Computed values

[PBEsol] NdOBr (P4/nmm) (remark: not the ground state): a-axis lattice constant = 3.978 angstrom, c = 7.415 angstrom, theoretical density = 6.798 g cm⁻³, mean nearest-neighbour distance = 2.595 angstrom; vs experiment: a = 4.024, c = 7.579 Å (PbFCl type)
[vdW-DF-C09] SnMoS4 (P-6m2): bulk modulus = 58 GPa
[r²SCAN+rVV10] ordered Ge1.5Si0.5C (P3m1), at 0.5 GPa: ΔV/V = -0.753 %
[PET-OMat-S (machine-learned potential)] Cu2CdTiTe4 (I-42m): Hill shear modulus = 12.15 GPa, Hill-averaged Young's modulus = 33.56 GPa, elastic stiffness coefficient c11 = 56.85 GPa, elastic stiffness coefficient c12 = 41.13 GPa, elastic stiffness coefficient c13 = 41.98 GPa, elastic stiffness coefficient c33 = 61.11 GPa
[r2SCAN] SnMgSiGeN4 (Cm), (001) plane strained biaxially by +2%, remaining dimensions unchanged: mean nearest-neighbour distance = 1.859 angstrom, min. Mg–1NN distance = 2.088 angstrom, maximum first-shell Mg–neighbour separation r_max = 2.134 angstrom
[PBEsol] HfZrCN (P4/mmm), at 1.5 GPa: calculated VBM–CBM gap = 0.00 eV
[r2SCAN] CaTa2O6 (Fm-3m): calculated VBM–CBM gap = 2.60 eV; vs experiment: CaTa2O6 (phase not stated): band gap = 4.0 eV
[r2SCAN] kappa-Al2O3, +2% equibiaxial strain in (001): mean atomic volume = 9.2 Å^3/atom; vs experiment: unstrained Al2O3 (Pna21): volume = 8.97 Å³/atom (diffraction)
[PBEsol] LiFePO4 (Pnma), +0.5% biaxial strain in the (001) plane: largest local magnetic moment (spin contribution) = 3.585 Bohr magnetons, E_strain = 0.194 meV per atom, average in-plane stress (tensile positive) = 1.019 GPa; vs experiment: unstrained LiFePO4 (olivine, Pnma): ordered moment = 3.8 μB (for Fe, neutron diffraction)
[PBE] MoS2, sheet, -0.8% uniaxial strain in its plane, at right angles to a shortest lattice vector: calculated VBM–CBM gap = 1.70 eV
[PET-OMAD-S+D3(BJ) (machine-learned potential)] ordered In0.5Ga0.5P (Aem2): E − E(Pmn21 ordering) = -3.569 meV per atom
[r2SCAN] BiFeO3 (P4mm), at 3 GPa: net spin moment = 0.00 μ_B/atom; vs experiment: BiFeO3 (perovskite): saturation moment per atom = 0.01 μB (in a saturating field, 5 K, weak ferromagnetism of canted antiferromagnet, epitaxial film, SQUID magnetometry)